First-principles data

Nb7Ru (I4/mmm), (100) surface, 6.9 Å film; DFT-PBEsol; work function 4.62 eV
NiCuTe (#129), (001) facet, film thickness 5.8 Å; r²SCAN+rVV10 (remark: doubtful: the k-mesh, or the interpolation on it, may be too coarse); density of states within about 0.2 eV of the Fermi level 0.833 states/eV per atom
MnP-type WP, (010) facet, film thickness 4.8 Å; DFT-PBEsol; calculated band gap 0.00 eV [measured: bulk WP (B31, Pnma): band gap 0 eV (a metal, no gap)]
Cs₂BeO₂ (#12), neutral H in an interstitial position, supercell of 30 atoms; r²SCAN+rVV10; net spin moment of the cell 0.926 μB; largest spin moment on one atom 0.043 μB
Ta₂Ir₂AlSb (#43); DFT-r2SCAN; lattice constant a 8.633 Å; lattice constant b 8.633 Å; lattice constant c 12.21 Å
Y₄Al₂O (#139), (100) facet, film thickness 9.1 Å; DFT (LDA); density of states within about 0.2 eV of the Fermi level 0.865 states/eV per atom
Na₉TaV₂Te₁₂ (#156); B1WC (remark: doubtful: it includes the strain energy of another functional's geometry); energy of mixing from Na3VTe4 and Na3TaTe4 in the I-43m structure 0.986 meV/atom
Ag2GeTe3 (Cc), Ga substituting for Ge, 1 in 6; DFT-r2SCAN; substitution energy -0.81 eV
Cd₃ZnS₂Te₂ (#156), (112̄0) facet, film thickness 10.7 Å; DFT (LDA) (remark: doubtful: it includes the strain energy of another functional's geometry); surface energy 0.32 J/m2
MgLaPd₂Zn (#119), neutral Mg-on-Zn antisite, 25-atom supercell, referenced to the pure elements; DFT-r2SCAN; formation energy 0.09 eV
La4RhIn (C2/c), (001) surface, 8.4 Å film; DFT-r2SCAN; work function 2.72 eV
Pt₂Ge (#157), W dopant on a Pt site (11-fold site), sublattice concentration 1/18; DFT-PBEsol; density of states within about 0.4 eV of the Fermi level 0.347 states/eV per atom
Nb2Co3Sn (P63/mmc), (10-10) surface, 12.9 Å film; DFT (LDA); calculated band gap 0.00 eV
SrBiO₃ (#148); MACE-MPA-0 (machine-learned potential); volume 16.2 Å³/atom [measured: SrBiO3 (P21/c): volume 15.38 Å³/atom (diffraction)]
In2GaAlSb4 (P-4m2), Tl substituting for In (site 2 of 3), 1 in 8; DFT-PBEsol; substitution energy 0.54 eV
CaMg₄Ge₃ (#123); optB86b-vdW; density of states within about 0.4 eV of the Fermi level 0.210 states/eV per atom